{"formula": "K2UAs2Se6", "sg": "P-1", "xc": "r2SCAN+rVV10", "cell volume per atom [Å3/atom]": 30.5}
{"formula": "SrCaRhZn", "sg": "R3m", "xc": "r2SCAN+rVV10", "cell volume per atom [Å3/atom]": 29.6}
{"formula": "K3Sc2InTe6", "sg": "C2/m", "xc": "r2SCAN+rVV10", "cell volume per atom [Å3/atom]": 32.6}
{"formula": "K2MoO3S", "sg": "C2/m", "xc": "r2SCAN", "cell volume per atom [Å3/atom]": 20.4}
{"formula": "KTlTiO3", "sg": "C2/c", "xc": "r2SCAN", "cell volume per atom [Å3/atom]": 17.3}
{"formula": "Ba5Ga5Pb", "sg": "P-6m2", "xc": "r2SCAN", "cell volume per atom [Å3/atom]": 31.4}
{"formula": "TlCuZrSe3", "sg": "Cmcm", "xc": "r2SCAN", "cell volume per atom [Å3/atom]": 24.1}
{"formula": "V3MoSe8", "sg": "Pm", "xc": "r2SCAN+rVV10", "cell volume per atom [Å3/atom]": 20.4}
{"formula": "Na2Ca3PuS6", "sg": "C2/m", "xc": "r2SCAN", "cell volume per atom [Å3/atom]": 22.8}
{"formula": "K4Pu3ZrSe8", "sg": "R-3m", "xc": "r2SCAN+rVV10", "cell volume per atom [Å3/atom]": 29.0}
{"formula": "FeGeF4", "sg": "Pmn21", "xc": "r2SCAN+U", "cell volume per atom [Å3/atom]": 14.4}
{"formula": "K2AcNb2O7", "sg": "I4/mmm", "xc": "r2SCAN", "cell volume per atom [Å3/atom]": 14.8}
{"formula": "C10H20MoN2O2", "sg": "P-1", "xc": "r2SCAN+rVV10", "cell volume per atom [Å3/atom]": 8.1}
{"formula": "Rh5Al", "sg": "Cmmm", "xc": "r2SCAN", "cell volume per atom [Å3/atom]": 13.7}
{"formula": "Ca2Ir5SnSi2", "sg": "P4/mbm", "xc": "r2SCAN", "cell volume per atom [Å3/atom]": 16.6}
{"formula": "Ni2GaSi", "sg": "P4/mmm", "xc": "r2SCAN", "cell volume per atom [Å3/atom]": 11.4}
{"formula": "Ba3In2Al3", "sg": "P6_3/mmc", "xc": "r2SCAN", "cell volume per atom [Å3/atom]": 30.9}
{"formula": "RbHg2TiBr8", "sg": "P-1", "xc": "r2SCAN+U+rVV10", "cell volume per atom [Å3/atom]": 32.3}
{"formula": "Pu2O5", "sg": "C2/c", "xc": "r2SCAN+U", "cell volume per atom [Å3/atom]": 16.1}
{"formula": "HfMn4Al", "sg": "F-43m", "xc": "r2SCAN", "cell volume per atom [Å3/atom]": 14.3}
{"formula": "barium zirconium borate (BaZr(BO3)2)", "sg": "R-3", "xc": "r2SCAN", "cell volume per atom [Å3/atom]": 13.2, "expt.": "BaZr(BO3)2 (R3c): volume 13.07 Å³/atom (diffraction)"}
{"formula": "Ti3IrN", "sg": "Pm-3m", "xc": "r2SCAN", "cell volume per atom [Å3/atom]": 13.4}
{"formula": "RhPt2Zn5", "sg": "I4/mmm", "xc": "r2SCAN", "cell volume per atom [Å3/atom]": 13.9}
{"formula": "CaLa5Ir4", "sg": "C2/m", "xc": "r2SCAN", "cell volume per atom [Å3/atom]": 26.7}